## ordered TiP0.5Sb0.5 [P63/mmc, hexagonal], substitutional cadmium impurity at the antimony site (CdSb), 12.5% Cd substitution
DFT (r2SCAN) results
lattice constant a: 3.614 Å
cell parameter along the c axis: 12.75 Å
mean dopant-site bond length (CN = 6): 2.916 Å
per-atom volume change ΔV/V_0: 0.065 %

## Zr4NS [I41md], (110) surface, 8.4 Å film
MACE-MPA-0 (machine-learned potential) results
surface energy per unit area: 1.54 J/m^2

## In2Ga5As6Sb [Imm2], neutral As vacancy (site 6 of 6), 28-atom cell, from the pure elements
SOGGA results
remark: doubtful: it includes the strain energy of another functional's geometry
energy of formation: 2.58 eV

## ordered Ru8Si0.5Ge0.5 [C2/m, monoclinic]
SOGGA results
remark: doubtful: it includes the strain energy of another functional's geometry
E_mix (ref. Ru8Ge and Ru8Si, both I4/mmm): 0.498 meV atom⁻¹

## Ir3 Ru1(110) [P4/mmm, tetragonal], 9.5 Å thin film
r2SCAN+SOC results
calculated electronic band gap: 0.00 eV

## In2 S4 Zn1 [R3m, rhombohedral], 2D sheet, 2-layer stack
HSE06+D3(BJ) results
remark: doubtful: the k-points may have missed a band edge, or a crossing of bands
calculated electronic band gap: 0.20 eV
expt.: In2 S4 Zn1 (hexagonal layered, P63mc): optical gap 2.98 eV (few layers, 2 layers, optical absorption)

## C1 Mo1 W1 [Pca21, orthorhombic]
DFT (r2SCAN) results
cell volume per atom: 12.5 A^3/atom

## Ag1 Cu2 Ni1(100) [I4/mmm, tetragonal], 9.3 Å thin film
DFT (r2SCAN) results
density of electronic states g(E) within roughly 0.2 eV on either side of the Fermi level: 0.511 states/eV per atom

## Cs2 Se1 Sn1 Te3 Zn1 [Cm, monoclinic]
DFT (r2SCAN) results
CBM effective mass: 0.52 mₑ

## Ag1 Al1 Cu5 Pt1(11-20) [R3m, rhombohedral], 8.3 Å thin film
DFT (r2SCAN) results
surface energy per unit area: 1.44 J/m^2

## Ag1 Sn1 Te3 Y1 [P21/m, monoclinic]
DFT (LDA) results
calculated electronic band gap: 0.66 eV

## ordered Ta1.6Nb0.4C [P-1, triclinic], neutral tantalum-on-niobium antisite (TaNb), supercell size: 30 atoms, reference: pure elements
hybrid DFT (HSE06) results
remark: doubtful: it includes the strain energy of another functional's geometry
energy of formation: -0.16 eV

## As2 Hf1 Ni2 [P-3m1, trigonal]
MS1 results
density of electronic states g(E) within roughly 0.2 eV on either side of the Fermi level: 0.533 states/eV per atom

## ordered In0.4Al0.6As [Cm, monoclinic]
hybrid DFT (HSE06) results
calculated maximum gap around the Fermi energy: 1.809 eV
calculated energy gap between occupied and unoccupied states: 1.809 eV

## AgCu2AlS4 [I-42m], Cd substituting for Al, 1 in 4
DFT-PBEsol results
ΔE_sub: 2.19 eV

## Pt2AgTe3 [P-3m1], neutral Pt interstitial, 36-atom cell, from the pure elements
r2SCAN+SOC results
remark: doubtful: it includes the strain energy of another functional's geometry
energy of formation: 0.94 eV

## Au1 Ca1 In1(100) [Pnma, orthorhombic], 14.6 Å thin film
DFT-PBEsol results
surface energy per unit area: 0.92 J/m^2

## AgCu5Zn4 [P4/mmm], (110) surface, 4.2 Å film
GAM results
remark: doubtful: it includes the strain energy of another functional's geometry
surface energy per unit area: 1.09 J/m^2

## Cd3 Mg1 Se1 Te3(11-20) [P3m1, trigonal], 9.0 Å thin film
DFT (LDA) results
ionization potential (IP): 5.72 eV

## C6 Hf3 Nb1 Ta2 [P-3m1, trigonal], substitutional scandium impurity at the hafnium site (ScHf) (site 2 of 2), site fraction 1/9
hybrid DFT (HSE06) results
remark: doubtful
ΔE_sub: 0.24 eV

## chalcopyrite CuGaSe2(110), 4.0 Å thin film
DFT (r2SCAN) results
ionization potential (IP): 5.78 eV

## YScCu2Ga2 [P-3m1], (11-20) surface, 8.5 Å film
HSE12 results
remark: doubtful: it includes the strain energy of another functional's geometry
surface energy per unit area: 1.63 J/m^2

## Hf2 Se6 Zr1, neutral missing selenium atom (VSe) (next to 2 Hf and 1 Zr) in a sheet, supercell of 27 atoms
LAK results
work function: 4.66 eV

## O1 Sc2 Sn2 Ti2(100) [I4/mmm, tetragonal], 4.1 Å thin film
PBEsol+DMFT results
largest paramagnetic-state d-shell local moment at long times: 0.792 μB
largest instantaneous d-shell magnetic moment: 1.792 μB